* IrNiO$_{4}$ in No. 65: r2SCAN+U shear modulus μ 86.9 GPa, tensile modulus 226 GPa, Poisson's ratio σ 0.30, mass per unit volume 8.41 g/cm^3, K 186 GPa, A$_{U}$ 2.2
* CsCrP2S7 in C2: r²SCAN pressure coefficient of the band gap dE_g/dP 11.6 meV/GPa, computed volumetric deformation potential of the energy gap -0.15 eV, logarithmic volume derivative of the magnetic moment 0.06, K 13.2 GPa
* PtNi$_{2}$Li$_{2}$O$_{6}$ in No. 12: HSE06 max. abs. magnetic moment per Ni atom (within atomic spheres) 0.91 Bohr magnetons, max. abs. magnetic moment per O atom (within atomic spheres) 0.10 Bohr magnetons
* BiGa$_{2}$Pt$_{2}$ in No. 139: r²SCAN magnitude of e²qQ/h at the Bi site 51.9 MHz, highest Bi NQR frequency 8.65 MHz
* La2Y2Ru in C2/m: r²SCAN n(La 5d) per atom summed over filled states 2.3, lanthanum 5d band centre (filled states only, Fermi level at zero) -1.56 eV, n(La 4f) per atom summed over filled states 0.2, lanthanum 4f band centre (filled states only, Fermi level at zero) -1.60 eV, n(Y 4d) per atom summed over filled states 1.8, yttrium 4d band centre (filled states only, Fermi level at zero) -1.29 eV
* cubic perovskite NbNaO$_{3}$: HSE06 computed direct gap E$_{g}$^dir 3.82 eV, computed E$_{g}$^SOC 2.93 eV; vs experiment: band gap = 3.29 eV (cubic perovskite); NbNaO3 (Pbcm): smallest direct gap = 4.45 eV (295 K, spectroscopic ellipsometry)
* Li2SrOsCl8 in P-1: HSE06 computed direct gap E$_{g}$^dir 1.94 eV
* Ga$_{2}$YSb in No. 123: r²SCAN bulk modulus B$_{0}$ 66 GPa
* AlPt$_{2}$Ba$_{2}$ in No. 166: r2SCAN+rVV10 interband imaginary permittivity ε″ at 0.5 eV 39, interband imaginary permittivity ε″ at 0.75 eV 31, interband imaginary permittivity ε″ at 1 eV 23, interband imaginary permittivity ε″ at 1.25 eV 20, interband imaginary permittivity ε″ at 1.5 eV 15, interband imaginary permittivity ε″ at 2 eV 9.3
* Nb$_{2}$CaO$_{6}$ in No. 12: r²SCAN energy offset between the first and second valence bands 0.07 eV
* Pd$_{3}$MgCa$_{2}$Sb$_{4}$ in No. 115: r²SCAN Re(ε) at 633 nm 4.3, imaginary part of the dielectric constant at a wavelength of 633 nm 7.6
* Pd$_{2}$AgF$_{11}$ in No. 72: r2SCAN+rVV10 Ag-site V$_{zz}$ -15.2 ×10²¹ V/m², asymmetry parameter η of the Ag EFG tensor 0.50